First-principles data

- Zn4B6O13 in I-43m: HSE06 calculated bandgap energy 5.46 eV; vs measured: band gap 5.71 eV (UV cutoff edge in transmission)